Q: What does r²SCAN+rVV10 give for Cs2TaI6 (Fm-3m)?
A: The Bader partial charge averaged over Cs sites is 0.83 e, the Bader partial charge averaged over Ta sites is 1.74 e and the Bader partial charge averaged over I sites is -0.57 e.

Task: estimate the DFT (r2SCAN) result for the 197Au Mössbauer spectrum of Y3Au4Ge2Si2 (Immm).
Answer: Au quadrupole splitting -1.07 mm/s, principal EFG component V_zz at the Au site -9.74 ×10²¹ V/m² and EFG asymmetry parameter η at the Au site 0.48

Task: estimate the G0W0 from r²SCAN result for LaCuOSe (P4/nmm) (on the r2SCAN structure).
Answer: calculated band gap 2.82 eV
Experiment gives LaCuOSe (P4/nmm) a band gap of 2.8 eV (direct).

Task: estimate the r²SCAN + SOC result for Fe2NiPd6 (Fmmm).
Answer: MAE density 0.024 MJ/m³ and MAE 0.0062 meV per magnetic atom

Task: estimate the DFT (r2SCAN) result for CrTiVS4 (Cm).
Answer: paramagnetic Curie–Weiss temperature -161 K

Q: What does r²SCAN + SOC give for Cr3Ni12Zn (P4/mmm)?
A: The MAE density is 0.037 MJ/m³ and the MAE is 0.010 meV per magnetic atom.

Q: What does r²SCAN + SOC give for Ni14PdCu (Amm2)?
A: The MAE density is 0.091 MJ/m³ and the MAE is 0.0071 meV per magnetic atom.

Q: What does HSE06 + SOC give for Ba3SnP3 (P2_1/c)?
A: The undoped thermopower S at 600 K with relaxation time inversely proportional to the DOS is 625 μV/K.

Task: estimate the r²SCAN+U result for FrMn2F6 (Imma).
Answer: net spin moment with SOC 9.00 μB per formula unit

Q: What does DFT (r2SCAN) give for LaAu3Sc4O12 (Im-3)?
A: The principal EFG component V_zz at the Au site is 8.01 ×10²¹ V/m², the EFG asymmetry parameter η at the Au site is 0.99, the absolute value of the nuclear quadrupole coupling constant of gold is 106 MHz and the highest-frequency Au NQR line is 61.0 MHz.

Task: estimate the rVV10 result for LiI (lithium iodide) (Fm-3m) (remark: without LO-TO splitting).
Answer: maximum zone-center phonon frequency (no LO-TO splitting) 130 cm⁻¹
Experiment gives LiI (Fm-3m) a highest zone-centre phonon of 144 cm⁻¹ (film, far-infrared transmission).

Task: estimate the DFT (r2SCAN) result for Cs2IrO2F4 (C2/m).
Answer: calculated band gap with SOC 0.65 eV

Q: What does GW (G0W0 from r²SCAN) give for Cu2SiS3 (Cmc2_1)?
A: The calculated band gap is 2.48 eV.
In experiments on Cu2SiS3 (phase not stated), the band gap is 2.56 eV.

Task: estimate the r²SCAN + SOC result for Ti3Cr2Ge3 (P6_3/mcm).
Answer: Cr orbital moment for magnetization along the c axis -0.008 Bohr magnetons and m_orb(Cr) for M ∥ a -0.010 Bohr magnetons

Q: What does r²SCAN+rVV10 give for CsHgTe (Immm)?
A: The absolute value of the nuclear quadrupole coupling constant of mercury is 541 MHz and the highest-frequency Hg NQR line is 273 MHz.

Task: estimate the r²SCAN + SOC result for HfTi2V (P4/mmm).
Answer: m_orb(Hf) for M ∥ a -0.016 Bohr magnetons

Task: estimate the DFT (r2SCAN) result for the 189Os Mössbauer spectrum of Tl2Pb2OsO6 (C2/m).
Answer: eQV_zz(Os) 3.39 mm/s, principal EFG component V_zz at the Os site 4.76 ×10²¹ V/m² and EFG asymmetry parameter η at the Os site 0.09

Q: What does DFT (r2SCAN) give for KLaP4O12 (P21) (at 300 K)?
A: The percent of heat-carrying phonon scattering due to four-phonon processes is 11 and the coherences' conductivity κ_C as a percentage of total lattice thermal conductivity is 33.

Task: estimate the r²SCAN + SOC result for NbVO4 (P2/c).
Answer: orbital contribution to the V magnetic moment with spins oriented along [1 0 0.87] -0.039 Bohr magnetons

Task: estimate the r²SCAN+rVV10 result for Al(001) in contact with γ-LiAlO2-type LiAlO2(100) (remark: this method failed a lab check: a work of adhesion's change between two substrates).
Answer: reversible work per unit area to separate the interface into two free surfaces 0.90 J m-2, W_ad (capped at 2γ_metal) 0.90 J m-2 and Young's contact angle 104 °

Task: estimate the DFT (r2SCAN) result for gold-197 Mössbauer spectra of La6Au2S (P2_1/c).
Answer: Au quadrupole splitting 2.62 mm/s, principal EFG component V_zz at the Au site 23.9 ×10²¹ V/m² and EFG asymmetry parameter η at the Au site 0.45

Task: estimate the DFT (r2SCAN) result for BaSr3In2 (Pmc2_1).
Answer: principal EFG component V_zz at the Ba site 6.00 ×10²¹ V/m², EFG asymmetry parameter η at the Ba site 0.47, absolute value of the nuclear quadrupole coupling constant of barium 34.2 MHz and highest-frequency Ba NQR line 17.7 MHz

Task: estimate the hybrid DFT (HSE06) result for NiPtCrO6 (P-31c).
Answer: calculated band gap 0.21 eV

Task: estimate the HSE06 + SOC result for Sc2Se3 (Fddd).
Answer: Seebeck coefficient S of the undoped material at 600 K -99 μV/K

Task: estimate the DFT (r2SCAN) result for the 197Au Mössbauer spectrum of YPd5Au2 (I4/mmm).
Answer: Au quadrupole splitting -0.07 mm/s, principal EFG component V_zz at the Au site -0.62 ×10²¹ V/m² and EFG asymmetry parameter η at the Au site 0.00

Q: What does DFT (r2SCAN) give for Y4C2Sb (Cmcm)?
A: The density of states at the Fermi energy including spin-orbit interaction is 0.07 per eV per atom.

Q: What does DFT (r2SCAN) give for Ti8C5 (R-3m)?
A: The N(E_F) is 0.51 per eV per atom and the bare electronic specific heat coefficient γ is 15.7 mJ/(mol K²).

Task: estimate the r²SCAN with HSE06 band edges result for silicon replacing nitrogen in α-strontium cyanamide (site 4c at 0.42 0.25 0.32).
Answer: zero-phonon transition energy for hole capture by the q = -1 defect 2.55 eV, Franck–Condon relaxation energy on hole trapping by the -1 charge state 0.79 eV, mean phonon energy of the q → q + 1 hole-capture transition with q = -1 63 meV, S (Huang–Rhys, lower bound) for h⁺ capture at q = -1 12.6, classical hole capture barrier (q = -1) 0.97 eV and emission peak energy for radiative hole capture in charge state -1 1.76 eV

Task: estimate the HSE06 + SOC result for Si1−xGex (x = 0.84375)/Si1−xSnx (x = 0.09375), (001) orientation, at the in-plane lattice constant of Ge (remark: the electron barrier from the first layer into the second missed its lab check).
Answer: band offset VBM(Si0.15625Ge0.84375) − VBM(Si0.90625Sn0.09375) 0.383 eV and calculated energy gap of Si0.90625Sn0.09375 0.662 eV

Task: estimate the r²SCAN with HSE06 band edges result for Cl on O's site in CsTa3O6(SeO3)2 (P-3m1) (site 6i at 0.49 0.51 0.82).
Answer: (+/0) donor level above the valence band 3.18 eV, (+/0) donor level below the conduction band 0.97 eV, (0/−) acceptor level above the valence band 3.23 eV and (0/−) acceptor level below the conduction band 0.92 eV

Q: What does DFT (r2SCAN) give for K3BiF7 (Cm)?
A: The heat of formation is -2.69 eV atom⁻¹.

Task: estimate the r²SCAN+rVV10 with HSE06 band edges result for 1L-Bi2Te3/NbSe2 (remark: this method failed a lab check: a barrier's change between two contacts, against spectra).
Answer: Schottky barrier Φ_n 0.243 eV and Schottky barrier Φ_p 0.195 eV